Simulation summary

crystal & symmetry & system & method & calculated band gap [eV] & measured \\
\hline
Li2O & Pnma & +1.5% biaxial strain in the (100) plane & MN15 & 8.97 & unstrained Li2O (Fm-3m): band gap 8.0 eV \\